At the DFT (PBE) level, LaSb in Fm-3m (on the lattice of ErSb) shows a mean distance to the nearest neighbour of 3.122 Å and a mean distance from the La site to its 6 nearest neighbours of 3.122 Å.
At the DFT (PBEsol) level, Pb3S2Se in I4/mmm, #139 (biaxially strained by +0.5% in the (001) plane) shows a strain normal to the (001) plane of -0.099 %.
According to DFT (PBEsol), CoCs2F6Na in Fm-3m, #225 (ε_[111] = -0.5%, uniaxial) has a lattice constant a of 8.646 Å, a density of 4.745 g/cm³, a mean distance to the nearest neighbour of 2.211 Å, a shortest distance from Co to its first shell of neighbours of 1.946 Å, a longest distance from Co to its first shell of neighbours of 1.946 Å and a mean transverse strain of 0.135 %.
At the MACE-MPA-0 (machine-learned potential) level, Ge9Si3Sn4 in P3m1, #156 shows a formation energy of 0.07 eV/atom.
According to DFT (PBE), nickel monosilicide (NiSi) in P6_3/mmc, #194 (relaxed from the NiAs structure type) has a volume of 12.9 Å³/atom. In experiments on NiSi (Pnma), the volume is 12.09 Å³/atom (diffraction).
According to optB88-vdW, Ge7Se8Sn in Cm, #8 has a formation energy of -0.33 eV/atom.
According to GLLB-SC, GaInN2 in R3m, #160 has a calculated band gap of 0.88 eV. When In0.5Ga0.5N (alloy, wurtzite, P63mc) is measured, the band gap is 1.75 eV (film, 295 K, optical absorption).
According to PBE0@PBE, Al6BGaP8 in P-42m, #111 has a calculated smallest direct gap of 2.725 eV.
According to PET-MAD-S 1.6 (machine-learned potential), cubic perovskite barium titanate has a volume of 12.7 Å³/atom. Measurements on BaTiO3 (Pm-3m) find a volume of 13.14 Å³/atom (298 K, diffraction).
According to PBE+U, K2Na4Ni2O5 in P4_2/mnm, #136 has a lattice constant a of 6.328 Å and a lattice constant c of 10.52 Å.
At the DFT (PBE) level, rhombohedral CsGeBr3 in R3m (-2% biaxial strain in the (0001) plane) (remark: doubtful) shows a mean electronic relative permittivity of 4.109 and a long-wavelength refractive index (mean over directions) of 2.027.
At the EAM (force field) level, Cu5Pt in C2/m, #12 shows a volume of 11.7 Å³/atom.